DFT results

DFT-LDA gives MnWP2 (P6_3/mmc) an atomic volume of 13 Å3/atom. r2SCAN+rVV10 gives Sc4AlSeS2 (P2/m) an atomic volume of 19 Å3/atom. OFR2 gives Hf4Sb2AsP (P-3m1) an atomic volume of 21 Å3/atom. DFT (r2SCAN) predicts that In2Al2NSb3 (Pmm2) has an atomic volume of 26 Å3/atom. DFT-LDA predicts that Bi2GeN2O2 (P-3m1) has an atomic volume of 17 Å3/atom. r2SCAN+D3(BJ) predicts that CH2ClI (Pna2_1) (+1% biaxial strain in the (001) plane) has an atomic volume of 20 Å3/atom. Measurements on unstrained CH2ClI (Pna21) find a volume of 20.71 Å³/atom (180 K, diffraction). MACE-MPA-0 (machine-learned potential) predicts that MgZnMo2N4 (P-3m1) has an atomic volume of 10 Å3/atom. optPBE-vdW predicts that Cu2ZnSiTe2Se2 (Fmm2) (at 8 GPa) has an atomic volume of 22 Å3/atom. DFT (r2SCAN) gives NbO (P4/nmm) an atomic volume of 12 Å3/atom. As measured, NbO (Pm-3m) has a volume of 12.44 Å³/atom (diffraction). DFT (PBEsol) gives scheelite-type CaWO4 an atomic volume of 13 Å3/atom. As measured, it has a volume of 13.02 Å³/atom (298 K, diffraction). DFT (PBEsol) predicts that Pb2MgZnS4 (Pmmm) has an atomic volume of 22 Å3/atom. r2SCAN+rVV10 gives CdRuNi2C (P4/mmm) an atomic volume of 12 Å3/atom. DFT (PBEsol) gives MgPo (F-43m) an atomic volume of 36 Å3/atom. MACE-MPA-0 (machine-learned potential) gives SbScO3 (R3m) an atomic volume of 15 Å3/atom. hybrid DFT (HSE06) gives LaTaO4 (Pbca) (-1.2% biaxial strain in the (001) plane) an atomic volume of 14 Å3/atom. Measurements on unstrained LaTaO4 (Pbca) find a volume of 13.66 Å³/atom (diffraction). DFT (PBEsol) gives TaMoCo5Pt (P4/mmm) an atomic volume of 12 Å3/atom.